When CrKAs2O7 in P-1 is calculated with r²SCAN+U, the mean atomic volume is 14.0 Å^3/atom.

We ran r²SCAN+rVV10 on CH8N3O4PS in C2/c and found that its mean atomic volume is 9.5 Å^3/atom. Experiment gives it a volume of 9.82 Å³/atom (293 K, diffraction).

When SnIrMg2 in P63/mmc is calculated with r²SCAN, the mean atomic volume is 19.2 Å^3/atom.

We ran r²SCAN on ZrTaMn in Imma and found that its mean atomic volume is 18.1 Å^3/atom.

When Co10CrTi4Ge5 in R-3m is calculated with r²SCAN, the mean atomic volume is 12.1 Å^3/atom.

When GaAuSrBa in Amm2 is calculated with r²SCAN, the mean atomic volume is 32.5 Å^3/atom.

When OsRbO3 in P63/mmc is calculated with r²SCAN, the mean atomic volume is 16.7 Å^3/atom.

When PtRh4Ca2B4 in Fmmm is calculated with r²SCAN, the mean atomic volume is 13.7 Å^3/atom.